Compound & Symmetry & Case & Functional & Remark & Result & experiment \\
\hline
HgAsAlSeTe3 & P1 & - & GGA-PBEsol & - & formation enthalpy -0.15 eV/atom & - \\
CaCdSn & P6_3mc & with the lattice vectors of SrCdSn & HSE06 hybrid DFT & - & DOS within ~0.2 eV of E_F 0.070 states/eV per atom & - \\
BaMg2Zn2 & Cmmm & - & GGA-PBEsol & without LO-TO splitting & highest phonon wavenumber at q = 0 (without LO–TO splitting) 212 cm-1 & - \\
chalcopyrite AgInS2 & I-42d & +4.5% shear strain between [100] and [001] & r2SCAN meta-GGA & - & strain energy 3.284 meV atom⁻¹; shearing stress 0.955 GPa & - \\
MnPd2Pb & Fm-3m & (001)-plane biaxial strain: -1.2% & GGA-PBEsol & without LO-TO splitting & highest phonon wavenumber at q = 0 (without LO–TO splitting) 162 cm-1 & - \\
YScV2O8 & I-4 & - & HSE06 hybrid DFT & - & theoretical lowest direct band-gap energy E_dir 4.144 eV & - \\
BaLaPd2P2 & P-3m1 & - & HSEsol+SOC & - & theoretical band-gap energy 0.00 eV & - \\
HfScZn2 & Fm-3m & - & HSE06 hybrid DFT & - & bulk elastic modulus 97 GPa & - \\
ordered Ga0.5Al0.5N & R3m & (0001)-plane biaxial strain: +3.6% & CHGNet 0.3.0 (machine-learned potential) & - & strain energy 27.93 meV atom⁻¹; mean in-plane stress σ_∥ (positive = tensile) 10.98 GPa & - \\
Li2ZnAsS4 & I-42m & - & r2SCAN+SOC & doubtful: the average over energy may be far from the value at the Fermi level itself, and can even change the other way & DOS within ~0.2 eV of E_F 0.375 states/eV per atom & - \\
RuCo2Ga & Fm-3m & - & GGA-PBEsol & - & V/N 12.1 A^3/atom & - \\
K2AgSb & Cmcm & uniaxial [100] strain of -2.25% & GGA-PBEsol & doubtful & ε_∞ (isotropic average) 7.574; isotropically averaged refractive index n(λ → ∞) 2.752 & - \\
CaMg2Bi2 & P-3m1 & (0001)-plane biaxial strain: +1.5% & r2SCAN meta-GGA & without LO-TO splitting & highest phonon wavenumber at q = 0 (without LO–TO splitting) 238 cm-1 & - \\
AlCo2Ni & P4/mmm & - & optB88-vdW & - & net magnetic moment μ 0.65 μB per atom & - \\
Dy2CuAu & Fm-3m & - & r2SCAN meta-GGA & - & V/N 22.1 A^3/atom & - \\
Mg2Pd2Ga & Immm & - & r2SCAN meta-GGA & - & formation enthalpy -0.62 eV/atom & - \\
MgY2ZrN4 & I-42m & - & HSE06 hybrid DFT & - & lowest ω_opt(Γ) (< 0 if imaginary) 177.7 cm-1 & - \\
Au & Fm-3m & +1.5% uniaxial strain along [111] & r2SCAN meta-GGA & - & DOS within ~0.2 eV of E_F 0.271 states/eV per atom; average band velocity magnitude at E_F 14.25 10⁵ m/s; free-carrier plasma energy averaged over all directions 9.163 eV; free-carrier plasma energy in the ab plane 9.189 eV; ħω_p,c 9.109 eV; orientation-averaged ρλ product 8.491 10⁻¹⁶ Ω m² & unstrained Au (Fm-3m): plasma energy 9.03 eV (Drude fit by eye to infrared optical constants), plasma energy 9 eV, plasma energy 9 eV (Drude, interband term separate) \\
ordered In0.4Al0.6P & I-4m2 & at p = 1 GPa & MACE-MPA-0+D3(BJ) (machine-learned potential) & - & V/N 22.1 A^3/atom & - \\
SiAsS & P-1 & - & PET-MAD-S 1.6+D3(BJ) (machine-learned potential) & - & formation enthalpy -0.42 eV/atom & - \\
ZnAlAsO & Pca2_1 & - & GGA-PBEsol & doubtful & ε_s 15.3 & - \\
CsRbTe & P4/nmm & - & r2SCAN meta-GGA & - & lowest ω_opt(Γ) (< 0 if imaginary) 40.53 cm-1; ε_∞ (isotropic average) 3.258; isotropically averaged refractive index n(λ → ∞) 1.805; double refraction (n_e − n_o) 0.003 & - \\
Sc3InO4Cl2Br2 & Fmm2 & - & HSE06+D3(BJ) & doubtful & directionally averaged hole effective mass (harmonic mean) 1.531 m_0 & - \\
ScWO4 & Cmmm & - & GGA-PBEsol & - & DOS within ~0.2 eV of E_F 0.340 states/eV per atom; arithmetic mean of the Voigt and Reuss shear moduli 87.91 GPa; Young's modulus (Voigt–Reuss–Hill average) 232.0 GPa; VRH Poisson's ratio 0.320; longitudinal sound velocity v_l (polycrystalline) 6.879 km s⁻¹; aggregate shear-wave velocity V_S 3.542 km s⁻¹ & - \\